| Crystal | Symmetry | System | Functional | Remark | Result | measured |
|---|---|---|---|---|---|---|
| iron boride Fe$_4$B$_3$ | C2/c | (001) surface, d$_{slab}$ = 7.5 Å | r2SCAN | - | average DOS within approximately ±0.2 eV of the Fermi level 0.465 states/eV per atom; spin polarisation near the Fermi level -12.54 %; largest on-site spin moment 2.791 μB | - |
| bismuth indate(100) slab | Pnma | d$_{slab}$ = 6.1 Å | PBEsol | - | electron affinity 4.01 eV | - |
| indium aluminum oxide In$_3$AlO$_6$ | R3 | neutral In monovacancy (VIn) (site 3 of 3), 40 atoms/cell | optB88-vdW | - | total spin moment m$_s$ of the cell 3 μB; largest on-site spin moment 0.454 μB | - |
| indium oxide | Pbcn | - | LDA | doubtful: it includes the strain energy of another functional's geometry | enthalpy of formation -1.89 eV/atom | In2O3 (Ia-3): formation enthalpy -931.6 kJ/mol (298 K) |
| lithium zinc chloride Li$_6$ZnCl$_8$ | Fm$\bar{3}$m | neutral F at an interstitial site (F$_{\mathrm{i}}$), 30-atom supercell, referenced to the pure elements | PBE | - | formation energy E$_f$ -0.28 eV | - |
| Zn$_5$S$_4$Te(100) slab | I$\bar{4}$m2 | d$_{slab}$ = 7.8 Å | PBE | - | ionization potential 5.03 eV | - |
| Nb2C | - | (10-10) film, about 11 Å thick, with W for the outermost Nb | PBEsol | - | WF 4.13 eV | - |
| Ga$_2$AsSb | P3m1 | substitutional Si impurity at the Sb site (SiSb), 1/9 substitution | revTPSS | doubtful: it includes the strain energy of another functional's geometry | substitution energy 0.48 eV | - |
| scandium tantalum niobium oxide Sc$_2$TaNbO$_8$ | C222 | - | PBEsol | - | cell volume per atom 13.1 Å³/atom | - |
| YTaSi2 | Pmc21 | - | PBE | - | average DOS within approximately ±0.4 eV of the Fermi level 0.339 states/eV per atom | - |
| Ga$_4$PAs$_2$Sb | Pm | neutral antisite Sb on the As sublattice (SbAs) (site 1 of 2), 32-atom supercell, -2.4% in-plane biaxial strain, (001)-oriented in the ordered crystal's frame, pure-element reservoirs | PBE | - | formation energy E$_f$ 0.59 eV | - |
| aluminum gallium oxide AlGaO$_3$ | R3c | - | r2SCAN | - | calculated band gap E$_g$ 4.69 eV | AlGaO3 (alloy, R-3c): band gap 6.45 eV (film, XPS energy-loss onset) |
| Hf2N2O | I4/mmm | - | r2SCAN | - | calculated band gap E$_g$ 2.38 eV | - |
| ZnCd$_3$SeTe$_3$ | R3m | substitutional Cu impurity at the Cd site (CuCd) (site 3 of 3), 1/12 substitution | PET-OMat-S (machine-learned potential) | - | substitution energy 0.91 eV | - |
| marcasite FeTe2 | Pnnm | (010) surface, 6.3 Å film | PBE | doubtful | surface energy γ 0.82 J m⁻² | - |
| copper gallium iodide CuGaI$_4$ | C2/m | two-dimensional crystal, 2L | PBE+D3(BJ) | - | WF 4.98 eV | - |
| Y$_2$CsCAs | P4mm | substitutional Si impurity at the C site (SiC), 1/6 substitution | PBEsol | - | calculated widest gap in the density of states around E$_F$ 0.348 eV; calculated electronic gap between occupied and empty levels 0.348 eV | - |
| 1T-TiSe2 | P-3m1 | sheet, 2 layers | r2SCAN | - | WF 5.49 eV | - |
| silver aluminum indium oxide Ag$_6$Al$_5$InO$_{12}$ | P$\bar{3}$1m | - | PBEsol | doubtful | hole effective mass m$_h$* harmonically averaged over directions 2.909 m0 | - |
| Mo$_2$SSe$_3$ | P3m1 | neutral Mo monovacancy (VMo) (next to 3 S and 3 Se), 24 atoms/cell | LDA | doubtful | total spin moment m$_s$ of the cell 0.371 μB; largest on-site spin moment 0.050 μB | - |
| oldhamite (calcium sulfide) | - | (001) surface, d$_{slab}$ = 11.3 Å | PBEsol | - | surface energy γ 0.49 J m⁻² | - |
| LiAlO2 | P41212 | (001) surface, 7.9 Å film | PBE | - | avg. NN distance r$_{NN}$ 1.767 Å; slab thickness d between the centres of the outermost atoms 6.458 Å; separation of the closest pair of atoms 1.676 Å | - |
| Ga5P2As3 | R3m | (11-20) surface, 5.9 Å film | PBEsol | - | surface energy γ 0.79 J m⁻² | - |
| Ga$_6$TeSe$_5$ | - | two-dimensional crystal | LDA | doubtful: it includes the strain energy of another functional's geometry | mixing energy relative to isostructural GaTe and GaSe sheets 5.329 meV/atom | - |
| WMoTeSe3 | - | sheet | PBEsol | - | enthalpy of formation -0.46 eV/atom | - |
| BaSnF4 | P4/nmm | sheet, 2 layers | HSE06@PBE | - | ionization potential 6.31 eV | - |
| indium gallium antimonide In$_2$GaSb$_3$ | P3m1 | - | PET-OMat-S (machine-learned potential) | - | elastic tensor component C$_{44}$ 16.51 GPa; Hill-averaged Poisson ratio 0.285; theoretical Vickers hardness (H$_v$, empirical model) 2.841 GPa; polycrystalline P-wave velocity 3.423 km s⁻¹; v$_t$ (polycrystal) 1.876 km s⁻¹; Debye characteristic temperature from elastic data 191.5 K | - |
| Bi2Sb2SeSTe4 | - | 2D slab | PBEsol+D3 | doubtful | electron affinity 4.99 eV | - |
| ScInN2 | P4/mmm | (110) surface, 4.6 Å film | revPBE | - | ionization potential 3.55 eV | - |
| Sc$_3$Sb$_3$SeS$_2$Te$_6$ | - | two-dimensional crystal | PBEsol | - | calculated band gap E$_g$ 0.73 eV | - |
| HZO(010) slab | Pmmn | d$_{slab}$ = 7.1 Å | PBEsol | - | surface energy γ 1.14 J m⁻² | - |
| B27 titanium monosilicide(001) slab | - | d$_{slab}$ = 7.4 Å | PBEsol | - | avg. NN distance r$_{NN}$ 2.442 Å; slab thickness d between the centres of the outermost atoms 6.572 Å; separation of the closest pair of atoms 2.355 Å | - |